At the DFT-PBEsol level, PbGe (space group P3m1, #156) shows a density of states within about 0.2 eV of the Fermi level of 0.356 states/eV per atom.
According to LAK, WC-type niobium(III) nitride has a density of states within about 0.2 eV of the Fermi level of 0.057 states/eV per atom.
At the DFT-PBEsol level, NiAs-type SnCu (space group P63/mmc) (+2.25% uniaxial strain along [0001]) shows a density of states within about 0.2 eV of the Fermi level of 0.323 states/eV per atom, a mean Fermi velocity of 11.21 10⁵ m/s and a uniaxial stress, positive in tension of 3.118 GPa.
At the LAK level, antiperovskite Fe$_3$ZnC shows a density of states within about 0.2 eV of the Fermi level of 0.681 states/eV per atom, a spin polarisation near the Fermi level of -59.35 % and a largest spin moment on one atom of 2.530 μB.
According to DFT-r2SCAN, ordered CoGa$_{0.5}$Al$_{0.5}$ (space group P4/mmm, #123) (+0.8% biaxial strain in the (100) plane) has a density of states within about 0.2 eV of the Fermi level of 0.474 states/eV per atom and a mean Fermi velocity of 2.513 10⁵ m/s.
At the WC+SOC level, B2 ruthenium monoaluminide (+1.5% biaxial strain in the (111) plane, other dimensions held) shows a density of states within about 0.2 eV of the Fermi level of 0.803 states/eV per atom and a mean Fermi velocity of 5.395 10⁵ m/s.
According to DFT (LDA), MoReS$_3$Se (space group P3m1, #156) has a density of states within about 0.2 eV of the Fermi level of 0.605 states/eV per atom and a largest spin moment on one atom of 0.001 μB.
According to DFT-r2SCAN, ZrAs (space group Fm-3m) has a density of states within about 0.2 eV of the Fermi level of 0.495 states/eV per atom and a mean Fermi velocity of 7.487 10⁵ m/s.
At the DFT-PBE level, RbLaTiNbO$_6$ (space group F$\bar{4}$3m, #216) shows a density of states within about 0.2 eV of the Fermi level of 0.220 states/eV per atom.
At the LDA (VWN) level, OsAgS$_3$ (space group R3c, #161) (+2% biaxial strain in the (0001) plane) shows a density of states within about 0.2 eV of the Fermi level of 0.713 states/eV per atom.
Measurements on MnPd2Sb (Fm-3m) find an ordered moment of 4.4 μB (for Mn, magnetic and neutron diffraction study). At the DFT-PBE level, Heusler MnPd2Sb (space group Fm-3m) shows a density of states within about 0.2 eV of the Fermi level of 0.405 states/eV per atom, a mean Fermi velocity of 5.649 10⁵ m/s, a spin polarisation near the Fermi level of -15.04 % and a largest spin moment on one atom of 4.490 μB.
At the DFT-PBEsol level, orthorhombic NiGe (space group Pnma) (+0.8% uniaxial strain along [100]) shows a density of states within about 0.2 eV of the Fermi level of 0.299 states/eV per atom, an energy relative to the unstrained cell of 0.306 meV/atom and a uniaxial stress, positive in tension of 1.222 GPa.
At the DFT-PBE level, β-CoGa shows a density of states within about 0.2 eV of the Fermi level of 0.636 states/eV per atom and a mean Fermi velocity of 2.660 10⁵ m/s.
According to DFT-PBEsol, ordered Mg$_{0.5}$Zn$_{0.5}$Se (space group P4/mmm, #123) (remark: doubtful) has a density of states within about 0.2 eV of the Fermi level of 0.107 states/eV per atom.
At the DFT-PBE level, OsIrGe (space group P4/nmm, #129) shows a density of states within about 0.2 eV of the Fermi level of 1.051 states/eV per atom.
At the DFT-PBEsol level, a sheet of TaTeSe (+2.4% uniaxial strain in its plane, at right angles to a shortest lattice vector, other dimensions held) shows a density of states within about 0.2 eV of the Fermi level of 0.882 states/eV per atom, an energy relative to the unstrained cell of 5.296 meV/atom and a uniaxial stress, positive in tension of 2.206 N/m.